compound, space group, system, functional, remark, result, observed
Pb2SSe, R-3m, -, PET-MAD-S 1.6 (machine-learned potential), -, V/N 28.1 Å³/atom, -
monoclinic zinc diphosphide, -, -, PBE+D3, doubtful: it includes the strain energy of another functional's geometry, ΔE_f -0.22 eV atom⁻¹, "ZnP2 (tetragonal, P41212): formation enthalpy -101.7 kJ/mol (298 K)"
La3Si2N3O4, "Immm, No. 71", (001)-plane biaxial strain: +1.5%, revTPSS, -, electron effective mass m* 0.48 m_e, -
In3AlP4, Cm, -1.6% uniaxial strain along [001], CHGNet 0.3.0 (machine-learned potential), -, total energy per atom referenced to zero strain 0.563 meV/atom; tension-positive uniaxial stress -0.485 GPa, -
Sr2ZrSnS6, "P-3m1, No. 164", -, PBEsol, -, ρ_calc 4.022 g/cm³; mean distance to the closest neighbouring atom 2.651 Å; lattice parameter a 6.735 Å; cell parameter along the c axis 6.069 Å; Zr-site bond length averaged over the 6 nearest neighbours 2.559 Å, -
Ge2Sn4S3Se3, "P2/m, No. 10", -, PBEsol, -, ΔE_f -0.36 eV atom⁻¹, -
Ti4O7Te, Pmm2, -, PBEsol, -, ΔE_f -2.77 eV atom⁻¹, -
MnFe2Ni9, "Cmmm, No. 65", (100)-plane biaxial strain: +1.5%, PBEsol, -, net magnetization 1.20 μB per atom, -
sodium peroxide, "Immm, No. 71", (010)-plane biaxial strain: -3.6%, PBE, -, electron effective mass m* 0.76 m_e, -
WCrTe4, "P-6m2, No. 187", (0001)-plane biaxial strain: -2.4%, rev-vdW-DF2, -, lattice parameter a 3.494 Å, -
AgP3, "Pm-3m, No. 221", -, MACE-MPA-0 (machine-learned potential), -, V/N 16.1 Å³/atom, -
iridium oxide, "Pa-3, No. 205", -, PET-OMat-S (machine-learned potential), without LO-TO splitting, ω_max(Γ) 666 1/cm, "IrO2 (rutile, P42/mnm): highest zone-centre phonon 752 cm⁻¹ (Raman scattering)"
ScZr2V, Pmm2, -, PET-OMat-S (machine-learned potential), -, modulus of rigidity (Hill average) 20.57 GPa; Hill Young's modulus E_H 56.06 GPa; Poisson's ratio (Voigt–Reuss–Hill average) 0.363; isotropic aggregate V_P 4.188 km/s; polycrystalline transverse sound velocity 1.944 km/s; Debye temperature from elastic constants 235.4 K, -
Cd3Zn5S8, P3m1, -, LDA, -, calculated min. direct gap 1.009 eV, -
Li6O2ClBr, "P4/mmm, No. 123", (001)-plane biaxial strain: +1%, HSE06@PBE, -, calculated min. direct gap 6.164 eV, -
HfMoN2, P-6, -, PW91, -, density of states N(E) averaged over approximately E_F ± 0.4 eV 0.210 states/eV per atom, -